{"compound": "YPd", "space_group": "Pnma", "method": "r²SCAN", "G-modulus [GPa]": 28, "Young's modulus E [GPa]": 75}
{"compound": "PtGe2O6", "space_group": "P42/mnm", "method": "r²SCAN", "K0 [GPa]": 258}
{"compound": "K2PbSnBr2Cl4", "space_group": "P21/c", "system": "(100) surface", "method": "r2SCAN+rVV10", "ionization potential (IP) [eV]": 5.88}
{"compound": "orthorhombic In(CN2)F", "space_group": "Cmmm", "method": "r²SCAN", "total magnetic moment per atom [μB per atom]": 0.00}
{"compound": "orthorhombic Ba2PtAu2", "space_group": "Cmce", "system": "(131) surface", "method": "r²SCAN", "remark": "perhaps lowered by a distortion", "surface energy [J/m^2]": 0.52}
{"compound": "tetragonal DyRu2Ge2", "space_group": "I4/mmm", "method": "r²SCAN", "density [g/cm3]": 9.65, "energy relative to the most stable decomposition products [meV/atom]": -82, "N(EF) [per eV per atom]": 0.43}
{"compound": "triclinic Rb31BaLaTi7O32", "space_group": "P1", "system": "(010) surface", "method": "r²SCAN", "surface energy [J/m^2]": 0.43}
{"compound": "orthorhombic IrPd2BiSbTe", "space_group": "Pnma", "system": "(001) surface", "method": "PBEsol", "surface energy [J/m^2]": 0.70}
{"compound": "tetragonal CsSrRu4As4", "space_group": "P4/mmm", "method": "PBEsol", "total magnetic moment per atom [μB per atom]": 0.00}
{"compound": "HoVO4", "space_group": "I41/amd", "experiment": "band gap = 3.79 eV (optical absorption)", "method": "G0W0 with the Bethe-Salpeter equation (from r2SCAN)", "remark": "4f levels left out", "calculated optical energy gap from BSE on top of G0W0 [eV]": 4.22, "lowest direct exciton energy (G0W0+BSE) [eV]": 4.22, "calculated binding energy of the exciton associated with the optical gap [eV]": 0.98}
{"compound": "Hf2VCrC3", "space_group": "Cm", "method": "r²SCAN", "total magnetic moment per atom [μB per atom]": 0.00}
{"compound": "monoclinic Ca2Sn3GeP4", "space_group": "C2/m", "method": "r²SCAN", "formation enthalpy [eV/atom]": -0.56}
{"compound": "triclinic Cu15Zn8InSi8Te16S16", "space_group": "P1", "method": "r2SCANh", "calculated Eg (with SOC) [eV]": 1.26, "density [g/cm3]": 5.09, "energy relative to the most stable decomposition products [meV/atom]": 81}
{"compound": "Na2NiGa6Al20O41", "space_group": "Cm", "method": "HSE06", "calculated energy gap [eV]": 4.50}
{"compound": "tetragonal CaCeAlO4", "space_group": "I4mm", "system": "H_i center", "method": "r2SCAN+U", "ΔV on adding one H atom [Å^3]": 0.0, "change in total magnetic moment of the cell on adding one H atom [Bohr magnetons]": -1}
{"compound": "tetragonal BeAlVO4", "space_group": "P4122", "method": "r²SCAN", "average volume per atom [Å3/atom]": 8.6}
{"compound": "tetragonal ZnAl2SiN4", "space_group": "I-4", "method": "r²SCAN", "formation enthalpy [eV/atom]": -1.26}
{"compound": "tetragonal MgAs2", "space_group": "I4122", "method": "r²SCAN", "hydrogenic acceptor ionization energy EA [meV]": 34.5, "orbit radius of an acceptor-bound hole in the hydrogenic model [Å]": 16.0, "ionisation energy of a hydrogen-like donor [meV]": 14.3, "effective donor Bohr radius aD [Å]": 38.8, "static permittivity εs in the screened Coulomb potential of a point charge": 12.9}
{"compound": "rhombohedral GdGe26Si26Bi", "space_group": "R3m", "method": "r²SCAN", "average volume per atom [Å3/atom]": 21.8}
{"compound": "Cu4Al4TeS7", "space_group": "Amm2", "system": "no spin", "method": "r²SCAN", "calculated energy gap [eV]": 1.02}
{"compound": "orthorhombic Ca2ZrO4", "space_group": "Pbam", "method": "r²SCAN", "total magnetic moment per atom [μB per atom]": 0.00}
{"compound": "rhombohedral CsBSe2", "space_group": "R-3c", "method": "HSE06", "formation enthalpy [eV/atom]": -0.76}
{"compound": "orthorhombic Li5Ti2TaSi3O15", "space_group": "Cmme", "method": "r²SCAN", "total magnetic moment per atom [μB per atom]": 0.00}
{"compound": "triclinic Cs2PtTe2S", "space_group": "P-1", "method": "r2SCAN+rVV10", "formation enthalpy [eV/atom]": -0.92}
{"compound": "hexagonal Cs2PtGe3", "space_group": "P63/mcm", "system": "no spin", "method": "r2SCAN+rVV10", "formation enthalpy [eV/atom]": -0.30}
{"compound": "rhombohedral CaNi3O7", "space_group": "R-3", "method": "a learned potential, on slabs that it relaxed and DFT didn't", "area-weighted surface energy of the Wulff shape (MLIP-relaxed slabs, no DFT relaxation) [J/m^2]": 1.08, "surface area share of the dominant form in the equilibrium morphology (slabs relaxed by ML potential, not DFT) [%]": 35, "flatness of the Wulff polyhedron based on surface slabs relaxed only with a machine-learned force field": 1.9, "elongation of the equilibrium crystal shape from slabs relaxed with a machine-learned potential rather than DFT": 1, "ECS sphericity from MLFF-relaxed slabs without DFT relaxation": 0.89}
{"compound": "hexagonal Ni3Si", "space_group": "P63/mmc", "method": "r²SCAN", "root mean square Fermi velocity [10⁵ m/s]": 3.99, "ħω_p,a [eV]": 3.45, "ωp (E ∥ b) [eV]": 3.45, "plasma frequency for light polarized along c [eV]": 5.73}
{"compound": "tetragonal FeB", "space_group": "I41/amd", "experiment": "FeB (Pnma): saturation moment per atom = 0.549 μB (powder, magnetometry)", "method": "r²SCAN", "total magnetic moment per atom [μB per atom]": 1.06}
{"compound": "tetragonal ordered Ga0.8Al0.2N", "space_group": "P-4m2", "method": "r2SCAN+rVV10", "G-modulus [GPa]": 116, "Young's modulus E [GPa]": 291}
{"compound": "monoclinic TlY2BiO7", "space_group": "P21/c", "method": "HSE06", "calculated energy gap [eV]": 2.05}
{"compound": "orthorhombic Ca2PbO4", "space_group": "Pbam", "experiment": "band gap = 2.94 eV (orthorhombic, powder)", "method": "HSE06", "calculated energy gap [eV]": 2.74}
{"compound": "CsLiB2C14", "space_group": "Amm2", "method": "PBEsol", "K0 [GPa]": 112}